DFT results

Ca1 Ga2 in P63/mmc, under biaxial strain of -1% in the (0001) plane / DFT (r2SCAN) / relative change in the (0001) interplanar spacing 0.849 %
TiNbAlC in P-6m2 / optB88-vdW / calculated band gap 0.00 eV
Hf1 K1 La1 O6 Ti1 in F-43m / rSCAN / calculated band gap 2.83 eV
S5 Sn4 Zn1 in I4/mmm / MACE-MPA-0 (machine-learned potential) / frequency of the lowest Γ-point optical mode (negative values denote imaginary frequencies) -126.2 1/cm
As3 In4 Sb1 in P-43m / DFT-PBE / average volume per atom 31.7 Å³/atom
inverse spinel MgGa2O4 in Imma, uniaxially strained by -2.4% along [010] / DFT (r2SCAN) / electron band mass 0.28 mₑ
Mg1 S1 Se1 Zn1 in P3m1, under biaxial strain of +1.5% in the (0001) plane / DFT-PBE / relative change in the (0001) interplanar spacing -1.020 %
O2 Si1 in Pna21, uniaxially strained by -0.75% along [001] / DFT (LDA) / calculated smallest direct gap 5.493 eV [expt.: unstrained O2 Si1 (P42/mnm): optical gap = 8.75 eV (single crystal, 290 K, optical absorption threshold)]
Lu1 S2 Se2 Ta1, freestanding sheet / DFT-PBEsol (remark: doubtful) / work function Φ 5.72 eV
WSSe in P-3m1 / PW91 (remark: doubtful: it includes the strain energy of another functional's geometry) / E_f -0.69 eV atom⁻¹
Ag1 Co4 Rh1 in P-6, under biaxial strain of +3% in the (10-10) plane / DFT-PBE / near-Fermi-level density of states (DOS, window half-width ≈ 0.2 eV) 0.930 states/eV per atom / spin polarisation in the vicinity of the Fermi level -70.14 % / largest local magnetic moment (spin contribution) 1.833 μ_B / average in-plane stress (tensile positive) 8.316 GPa
Mg6S5Se in P3m1 / PBE0@PBE / calculated band gap 4.46 eV
N3 P2 Y5 in R-3m / LAK (remark: doubtful: it includes the strain energy of another functional's geometry) / E_f -1.65 eV atom⁻¹
Mg2SnSiO6 in R3 / PBE+U (remark: doubtful) / hole effective mass (harmonic mean over directions) 2.127 mₑ
Nb2 O5 in I4/mmm, pressurized to 1.5 GPa / SevenNet-l3i5 (machine-learned potential) / average volume per atom 19.4 Å³/atom [expt.: Nb2 O5 (C2/c) at ambient pressure: volume = 11.91 Å³/atom (diffraction)]
Mg1 Os1 P2 in R3m / SCAN / near-Fermi-level density of states (DOS, window half-width ≈ 0.2 eV) 0.856 states/eV per atom / average vF 3.335 10⁵ m/s
Au1 Cd1 Nd1 in P63/mmc / DFT-PBEsol / near-Fermi-level density of states (DOS, window half-width ≈ 0.2 eV) 2.502 states/eV per atom / spin polarisation in the vicinity of the Fermi level 71.07 % / largest local magnetic moment (spin contribution) 3.166 μ_B
Al1 O6 Ru1 Ti2 in R3 / rSCAN / spin polarisation in the vicinity of the Fermi level 99.96 % / largest local magnetic moment (spin contribution) 0.503 μ_B
Al3 As2 Sb1 in Imm2 / DFT (LDA) / E_f -0.38 eV atom⁻¹
Br1 F1 Mg1 in P63/mmc, uniaxially strained by +1.2% along [1-100] / LAK / hole effective mass (harmonic mean over directions) 1.585 mₑ / energy relative to the unstrained structure 0.049 meV atom⁻¹ / tension-positive uniaxial stress 0.058 GPa
Br3 Cl3 Cs2 Sn2 in P4mm, uniaxially strained by +0.8% along [100] / DFT-PBE / lattice parameter c 11.52 angstrom / ρ_calc 3.659 g/cc / average nearest-neighbour interatomic distance 3.076 angstrom / shortest Sn–neighbor distance in the first coordination shell 2.707 angstrom / distance from Sn to its farthest first-shell neighbor 3.010 angstrom / avg. transverse strain εT -0.124 %
Al2 B1 In1 Sb4 in P3m1 / PET-OMAD-S (machine-learned potential) / bulk modulus K 54 GPa
Mo1 Nb1 S2 Se2 in P3m1 / PBE+D3(BJ) / a-axis length 3.287 angstrom / lattice parameter c 12.27 angstrom / ρ_calc 5.942 g/cc / average nearest-neighbour interatomic distance 2.476 angstrom
rock-salt NaF in Fm-3m / WC / calculated smallest direct gap 6.429 eV [expt.: band gap = 11.9 eV]